Calculated properties

| Crystal | Space group | System | experiment | Functional | Remark | Total magnetic moment per atom [Bohr magnetons per atom] |
|---|---|---|---|---|---|---|
| Au4Co4YLaAs4 | No. 6 | [100] axis strained uniaxially by +2% | - | DFT-LDA | - | 0.0 |
| Cu4SbCo3O8 | R-3m | - | - | DFT (r2SCAN) | - | 0.2 |
| monoclinic Gd2O3 | C2/m | -2.4% biaxial strain in the (001) plane | - | DFT (PBEsol) | - | 2.8 |
| MnW2B2 | No. 127 | - | - | DFT-LDA | - | 0.3 |
| VNaRbO3 | No. 63 | - | - | DFT (r2SCAN) | - | 0.2 |
| Fe4NiMgO8 | No. 160 | P = 6 GPa | Fe4NiMgO8 (alloy, Fd-3m): saturation moment per atom 0.2132 μB (nanostructure, 5 K, SQUID saturation magnetization) | DFT (PBE) | - | 0.8 |
| Ni2ZnO4 spinel | - | - | - | DFT-LDA | - | 0.3 |
| In4Ru2V2Hf3 | No. 55 | - | - | DFT (PBE) | - | 0.0 |
| filled skutterudite Fe4CaSb12 | - | at the lattice parameters of SrFe4Sb12 | - | DFT (PBE) | - | 0.1 |
| InMnGdO4 | No. 107 | at the lattice parameters of GdCuInO4 | - | DFT (PBEsol) | - | 1.5 |
| V3Ni2Si3 | Cmcm | - | - | DFT (PBE) | - | 0.0 |
| Al3CuGd | No. 107 | - | - | PW91 | - | 1.4 |
| SrCaRu2O6 | P4/mmm | at 8 GPa | - | revPBE | doubtful | 0.3 |
| Co7Mo3Nb2W | No. 160 | - | - | DFT (r2SCAN) | - | 0.9 |
| NiPd3Co4 | No. 38 | biaxially strained by -2% in the (001) plane | - | WC | - | 1.1 |
| MnTe | No. 194 | under +2.25% shear between [11-20] and [0001] | - | DFT (PBE) | - | 0.0 |
| La2RuScO6 | P4/mmm | - | - | vdW-DF-C09 | doubtful | 0.0 |
| olivine NaMnPO4 | Pnma | - | - | DFT (r2SCAN) | - | 0.0 |
| SnMoO4 | Cmmm | +1.5% biaxial strain in the (001) plane, other dimensions held | - | DFT (PBE) | - | 0.3 |
| RhCo | P-6m2 | -2% biaxial strain in the (0001) plane | - | MS2 | - | 1.3 |
| MnPt3 | Pm-3m | on the lattice of MnCo3 | unstrained MnPt3 (Cu3Au type, Pm-3m): saturation moment per atom 1.03 μB (77 K) | DFT (PBE) | - | 0.9 |
| 4H-MnSrO3 | - | biaxially strained by -4.5% in the (0001) plane, cell otherwise fixed | - | DFT (PBE) | not the ground state | 0.6 |
| SnInCo2 | No. 99 | P = 4 GPa | - | DFT (r2SCAN) | - | 0.6 |
| SnPbFe3 | No. 166 | - | - | DFT (PBE) | - | 1.3 |
| SnFe2PbO6 | No. 123 | P = 6 GPa | - | DFT (PBEsol) | - | 0.6 |
| Pt3Fe2Mn | No. 10 | - | - | DFT (PBE) | - | 1.8 |
| FeNiB2 | I-4m2 | +1.2% biaxial strain in the (100) plane | - | DFT (PBE) | - | 0.3 |
| tetragonal GaMn3 | - | - | saturation moment per atom 0.26 μB (D022) | DFT-LDA | - | 0.4 |
| Co2Mo | No. 227 | - | - | LAK | - | 1.5 |
| VCuSeTe | No. 25 | - | - | DFT-LDA | - | 0.0 |
| ZrCrCN | No. 8 | - | - | DFT (PBE) | - | 0.0 |
| Cu11Ag3Co2 | No. 156 | [0001] axis strained uniaxially by -2.4% | - | DFT (PBEsol) | - | 0.2 |